Simulation summary

TiMoC2 [P63/mmc], no spin / r2SCAN / volume: 10.1 Å³/atom
beta-Ni3Sb [Fm-3m] / r2SCAN / volume: 12.6 Å³/atom; vs experiment: Ni3Sb (Pmmn): volume 13.02 Å³/atom (diffraction)
Y1 Zr1 [Pm-3m] / PBE / volume: 27.1 Å³/atom
Cl6 Mn1 Na2 [P42/mnm] / PBE / volume: 25.7 Å³/atom